First-principles data

[the RPA on formation and cohesion (on r2SCAN's orbitals)] AlGe [Pbca]: formation energy from exact exchange plus RPA correlation (EXX+RPA) = -0.01 eV/atom, cohesive energy E_coh from ACFDT-RPA = 3.55 eV/atom
[the RPA on formation and cohesion (on r2SCAN's orbitals)] Y2Zr5O13 [P1] (remark: from hcp Zr): formation energy from exact exchange plus RPA correlation (EXX+RPA) = -3.78 eV/atom
[the RPA on formation and cohesion (on r2SCAN's orbitals)] Ca2MgS3 [P-3m1]: formation energy from exact exchange plus RPA correlation (EXX+RPA) = -2.19 eV/atom, cohesive energy E_coh from ACFDT-RPA = 4.31 eV/atom
[the RPA on formation and cohesion (on r2SCAN's orbitals)] r-boron monosulfide [R-3m]: formation energy from exact exchange plus RPA correlation (EXX+RPA) = -0.54 eV/atom, cohesive energy E_coh from ACFDT-RPA = 4.70 eV/atom
[the RPA on formation and cohesion (on r2SCAN's orbitals)] sulphuryl fluoride [Fmm2]: formation energy from exact exchange plus RPA correlation (EXX+RPA) = -1.54 eV/atom, cohesive energy E_coh from ACFDT-RPA = 3.36 eV/atom
[the RPA on formation and cohesion (on r2SCAN's orbitals)] Mg2TiS4 [Cmmm] (remark: from hcp Ti): formation energy from exact exchange plus RPA correlation (EXX+RPA) = -1.58 eV/atom
[the RPA on formation and cohesion (on r2SCAN's orbitals)] lithium hexafluoroarsenate(V) [R-3]: formation energy from exact exchange plus RPA correlation (EXX+RPA) = -2.56 eV/atom, cohesive energy E_coh from ACFDT-RPA = 3.64 eV/atom
[the RPA on formation and cohesion (on r2SCAN's orbitals)] antimony(III) phosphate [P4/nmm]: formation energy from exact exchange plus RPA correlation (EXX+RPA) = -1.86 eV/atom, cohesive energy E_coh from ACFDT-RPA = 4.51 eV/atom
[the RPA on formation and cohesion (on r2SCAN's orbitals)] Zr4PtGa3 [Imm2] (remark: from hcp Zr): formation energy from exact exchange plus RPA correlation (EXX+RPA) = -0.76 eV/atom
[the RPA on formation and cohesion (on r2SCAN's orbitals)] BaAl2O(BO3)2 [R32]: formation energy from exact exchange plus RPA correlation (EXX+RPA) = -3.11 eV/atom, cohesive energy E_coh from ACFDT-RPA = 6.16 eV/atom
[the RPA on formation and cohesion (on r2SCAN's orbitals)] Hf3Pd4Ge [Im-3m]: formation energy from exact exchange plus RPA correlation (EXX+RPA) = -0.44 eV/atom, cohesive energy E_coh from ACFDT-RPA = 5.09 eV/atom
[the RPA on formation and cohesion (on r2SCAN's orbitals)] CuHgF7 [C2/c]: formation energy from exact exchange plus RPA correlation (EXX+RPA) = -1.00 eV/atom, cohesive energy E_coh from ACFDT-RPA = 1.97 eV/atom
[the RPA on formation and cohesion (on r2SCAN's orbitals)] B3O3N [Pmc21]: formation energy from exact exchange plus RPA correlation (EXX+RPA) = -2.11 eV/atom, cohesive energy E_coh from ACFDT-RPA = 6.25 eV/atom
[the RPA on formation and cohesion (on r2SCAN's orbitals)] CaCuN [P42/mmc]: formation energy from exact exchange plus RPA correlation (EXX+RPA) = -0.58 eV/atom, cohesive energy E_coh from ACFDT-RPA = 3.77 eV/atom
[the RPA on formation and cohesion (on r2SCAN's orbitals)] Mg3SeO6 [R-3]: formation energy from exact exchange plus RPA correlation (EXX+RPA) = -2.20 eV/atom, cohesive energy E_coh from ACFDT-RPA = 4.32 eV/atom
[the RPA on formation and cohesion (on r2SCAN's orbitals)] K2Tl2Bi [C2/c]: formation energy from exact exchange plus RPA correlation (EXX+RPA) = -0.21 eV/atom
[the RPA on formation and cohesion (on r2SCAN's orbitals)] AlAsF6 [R-3]: formation energy from exact exchange plus RPA correlation (EXX+RPA) = -2.81 eV/atom, cohesive energy E_coh from ACFDT-RPA = 4.11 eV/atom
[the RPA on formation and cohesion (on r2SCAN's orbitals)] Be4Al4C5 [P-3m1]: formation energy from exact exchange plus RPA correlation (EXX+RPA) = -0.28 eV/atom, cohesive energy E_coh from ACFDT-RPA = 4.99 eV/atom
[the RPA on formation and cohesion (on r2SCAN's orbitals)] CaBe4CN2 [R-3m]: formation energy from exact exchange plus RPA correlation (EXX+RPA) = -0.85 eV/atom, cohesive energy E_coh from ACFDT-RPA = 4.72 eV/atom
[the RPA on formation and cohesion (on r2SCAN's orbitals)] BeSi(AsO4)2 [P-4] (remark: from grey As): formation energy from exact exchange plus RPA correlation (EXX+RPA) = -2.07 eV/atom
[the RPA on formation and cohesion (on r2SCAN's orbitals)] beta-trimagnesium diarsenide: formation energy from exact exchange plus RPA correlation (EXX+RPA) = -0.77 eV/atom, cohesive energy E_coh from ACFDT-RPA = 2.72 eV/atom [observed: Mg3As2 (phase not stated): formation enthalpy -0.91 eV/atom (298 K, Knudsen effusion mass spectrometry)]
[the RPA on formation and cohesion (on r2SCAN's orbitals)] MgB4 [Pnma]: formation energy from exact exchange plus RPA correlation (EXX+RPA) = -0.16 eV/atom, cohesive energy E_coh from ACFDT-RPA = 4.91 eV/atom [observed: formation enthalpy -0.1527 eV/atom (calorimetry)]
[the RPA on formation and cohesion (on r2SCAN's orbitals)] antifluorite lithium sulphide [Fm-3m]: formation energy from exact exchange plus RPA correlation (EXX+RPA) = -1.55 eV/atom, cohesive energy E_coh from ACFDT-RPA = 3.41 eV/atom [observed: formation enthalpy -441.4 kJ/mol, or -1.525 eV/atom (298.15 K), cohesive energy 3.59 eV per atom (heats of formation)]